Sr$_{2}$YNbO$_{6}$ (strontium yttrium niobate) (space group P2$_{1}$/c)
functional: LDA
remark: of the electrons alone, at long wavelengths
refr. index: 2.16
birefringence magnitude: 0.0136

cubic double perovskite barium magnesium tungstate
functional: PBE0
remark: of the electrons alone, at long wavelengths
refr. index: 2.00
birefringence magnitude: 0.000

alpha-disodium molybdate
functional: BLYP
remark: of the electrons alone, at long wavelengths
refr. index: 1.68
birefringence magnitude: 0.000
measured: refractive index 1.714

BaTm2CuO5 (space group Pnma)
functional: PBE
remark: of the electrons alone, at long wavelengths
refr. index: 2.53
birefringence magnitude: 0.542

X2 phase yttrium monosilicate
functional: PBEsol
remark: of the electrons alone, at long wavelengths
refr. index: 1.89
birefringence magnitude: 0.0297
measured: refractive index 1.785 (single crystal, at 633 nm, printed as n_xy)

rutile MnF2 (space group P42/mnm), on the r2SCAN+U structure
functional: PBEsol
remark: on the structure from r²SCAN+U, of the electrons alone, at long wavelengths
refr. index: 1.72
birefringence magnitude: 0.00368
measured: refractive index 1.476 (rutile, single crystal), size of the birefringence 0.029 (at 632 nm)

cubic perovskite rubidium cobalt trifluoride
functional: PBE+U
remark: of the electrons alone, at long wavelengths
refr. index: 1.60
birefringence magnitude: 0.000
measured: refractive index 1.511 (at 589 nm)

orthorhombic CsPbBr3 (space group Pnma), on the r2SCAN+D4 structure
functional: r²SCAN
remark: of the electrons alone, at long wavelengths
refr. index: 2.01
birefringence magnitude: 0.0450